Computed values

Crystal & Space group & Case & Theory & Atomic volume [Å³/atom] & experiment \\
\hline
ZrGe & Fm-3m & - & AM05 & 19.9 & - \\
Au2InGaSe4 & I-4, No. 82 & - & PBEsol+U & 25.6 & - \\
Pb4CdSe5 & I4/m & - & DFT-LDA & 26.1 & - \\
PtS2 (platinum(IV) sulfide) & P63mc, No. 186 & (0001)-plane biaxial strain: +1.6% & r2SCAN+D3(BJ) & 19.4 & unstrained PtS2 (P-3m1): volume 18.26 Å³/atom (diffraction) \\
Rh2CuAl2 & P3m1, No. 156 & - & DFT (r2SCAN) & 14.8 & - \\
4H-germanium carbide & - & - & PET-OMat-S (machine-learned potential) & 12.2 & - \\
B2NP & R3m, No. 160 & (10-10)-plane biaxial strain: +4.5% & GFN1-xTB (tight binding) & 9.6 & - \\
Ti2TaC3 & P-3m1, No. 164 & - & DFT-LDA & 10.1 & - \\
AgPd & P3m1, No. 156 & - & hybrid DFT (HSE06) & 16.2 & - \\
MgRhCu2 & I4/mmm, No. 139 & - & SG4 & 13.3 & - \\
BaH4O2BrCl & Cm, No. 8 & - & MACE-MPA-0 (machine-learned potential) & 22.8 & - \\
Ag5InGe & P4/mmm, No. 123 & - & DFT (PBEsol) & 18.2 & - \\
Bi2S2Te & I4/mmm, No. 139 & - & hybrid DFT (HSE06) & 27.3 & - \\
Ti8FeRuPd2 & I4/mmm, No. 139 & - & hybrid DFT (HSE06) & 15.2 & - \\
Hf2ZrTaN4 & Pmm2 & - & DFT (r2SCAN) & 11.4 & - \\
CaTiF6 (calcium hexafluorotitanate) & R-3, No. 148 & - & hybrid DFT (HSE06) & 17.6 & CaTiF6 (R-3m): volume 16.99 Å³/atom (diffraction) \\
ZrSe2I2 & C2/m & - & r2SCAN+D3(BJ) & 32.7 & - \\
V4Ir6AlIn & I4/mmm, No. 139 & - & mBEEF & 13.8 & - \\
In3GaSe2S2 & Cm & at 1.5 GPa & r2SCAN+D3(BJ) & 23.2 & - \\
Pt2Cu5Ni & I4/mmm & - & BEEF-vdW & 13.1 & - \\
RbCsMgBr2Cl2 & I4mm & - & vdW-DF2 & 33.9 & - \\
In3AlO6 & P-6m2, No. 187 & [11-20] axis strained uniaxially by +0.8% & DFT (PBEsol) & 12.2 & - \\
Zr3Mo3N4 & R32, No. 155 & - & SG4 & 12.4 & - \\
CoPSe (cobalt phosphoselenide) & P213, No. 198 & - & r2SCAN+rVV10 & 14.4 & - \\
K2MgGeCl6 & R-3 & - & r2SCAN+SOC & 26.0 & - \\
Ti4Ni4In2BiSb & I-4 & - & DFT (r2SCAN) & 17.5 & - \\
Sc2CSb & P63/mmc, No. 194 & - & hybrid DFT (HSE06) & 17.9 & - \\
Al4PAs2Sb & P-4m2 & - & WC & 24.0 & - \\
In3BN4 & P-43m & - & GFN1-xTB (tight binding) & 14.0 & - \\
Al2CO (aluminum monoxycarbide) & R-3m, No. 166 & (11-20)-plane biaxial strain: +3% & MACE-MPA-0 (machine-learned potential) & 10.7 & - \\
CaAgP & P63/mmc, No. 194 & - & SCAN+rVV10 & 20.6 & CaAgP (P-62m): volume 19.93 Å³/atom (diffraction) \\
Pt8SnGe & C2/m, No. 12 & - & hybrid DFT (HSE06) & 16.9 & - \\